First-principles data

trigonal Li4AlGa3O8 in P-3m1, trigonal was studied in PBE, where its density equals 3.733 g/cm³, its mean distance to the nearest neighbour equals 1.831 Å, its lattice constant a equals 2.998 Å, its lattice constant c equals 22.40 Å and its mean distance from the Li site to its 2 nearest neighbours equals 1.770 Å. Al4GeSiS10 in Pmn21 (+1.6% biaxial strain in the (001) plane) was studied in PBE, where its electron effective mass equals 0.32 electron masses. trigonal InGa2Sb3 in P3m1, trigonal was studied in r2SCAN, where its bulk modulus equals 49 GPa. rhombohedral Mn2ZrTiO6 in R3, rhombohedral was studied in PBEsol (remark: doubtful), where its electron effective mass equals 1.95 electron masses. tetragonal MgZnO2 in P4/mmm, tetragonal (+1.5% biaxial strain in the (001) plane) was studied in PBEsol, where its lattice constant a equals 3.049 Å, its lattice constant c equals 4.186 Å, its density equals 5.193 g/cm³, its mean distance to the nearest neighbour equals 2.093 Å, its shortest distance from Mg to its first shell of neighbours equals 2.093 Å and its longest distance from Mg to its first shell of neighbours equals 2.156 Å. Within PET-OMat-S+D3(BJ) (machine-learned potential), rhombohedral Al4TeSe2S in R3m, rhombohedral (remark: without LO-TO splitting) is found to have a highest zone-center phonon of 454 cm⁻¹. Within EAM (force field), tetragonal PtPdAu6 in P4/mmm, tetragonal (+2.4% biaxial strain in the (001) plane) is found to have a volume of 16.6 Å³ per atom. trigonal KLiS2 in P3m1, trigonal was studied in HSE06, where its calculated smallest direct gap equals 2.497 eV. Within PBEsol, orthorhombic Rb2MnTe2 in Ibam, orthorhombic (at 4 GPa) is found to have a lattice constant a of 7.155 Å, a lattice constant b of 13.82 Å, a lattice constant c of 6.663 Å, a density of 4.851 g/cm³, a mean distance to the nearest neighbour of 2.961 Å and a shortest distance from Te to its first shell of neighbours of 2.658 Å. In experiments on Rb2MnTe2 (Ibam), a = 7.667, b = 14.571, c = 6.996 Å (diffraction, on the paper's own axes). Within PBEsol, cubic CdZnGa4O8 in F-43m, cubic is found to have an electron effective mass of 0.21 electron masses. rhombohedral AlCu in R-3m, rhombohedral (-3% biaxial strain in the (0001) plane, other dimensions held) was studied in r2SCAN, where its density of states within about 0.2 eV of the Fermi level equals 0.300 states/eV per atom and its mean Fermi velocity equals 8.806 10⁵ m/s. cubic NiSe in F-43m, cubic was studied in r2SCAN, where its volume equals 18.4 Å³ per atom. When NiSe (P63/mmc) is measured, the volume is 15.51 Å³/atom (diffraction).